Computed values

Q: What does MACE-MPA-0 (machine-learned potential) give for Ga3Al3N4Sb2 (P3m1)?
A: The shear modulus (VRH average) is 29.69 GPa, the Hill Young's modulus EH is 78.10 GPa, the stiffness matrix element C11 is 171.8 GPa, the stiffness matrix element C12 is 82.48 GPa, the stiffness matrix element C13 is 15.69 GPa and the stiffness matrix element C33 is 106.1 GPa.

Q: What does PET-OMat-S (machine-learned potential) give for MnCo₄In₃ (R3̄m, #166) (+1% equibiaxial strain in (0001))?
A: The volume per atom is 15 Å3/atom.

Q: What does RPA@r²SCAN give for WNi2Ga (P4/mmm)?
A: The formation energy is -0.1 eV/atom.

Q: What does rev-vdW-DF2 give for Sb₄Se₂S₃ (C2/c, #15) (remark: doubtful)?
A: The optical extinction coefficient at a wavelength of 589 nm is 1.882.

Task: estimate the r²SCAN+D3(BJ) result for Mo₂V₂STe₇ (P3m1, #156) (+1% strain along [0001], no Poisson relaxation).
Answer: total magnetic moment per atom 0.2 Bohr magnetons per atom

Task: estimate the r²SCAN+rVV10 result for C₆H₁₄Cl₄CoN₂ (P2₁/c, #14).
Answer: volume per atom 10 Å3/atom
As measured, it has a volume of 10.79 Å³/atom (120 K, diffraction).

Q: What does LAK give for CaH₂ (calcium dihydride) (Fm3̄m, #225) (biaxially strained by +1% in the (001) plane, cell otherwise fixed)?
A: The computed band-gap energy is 0.9 eV.

Q: What does DFT-HSE06 give for W6InSn (Pm-3) (on the lattice of Nb6InSn)?
A: The computed band-gap energy is 0.0 eV.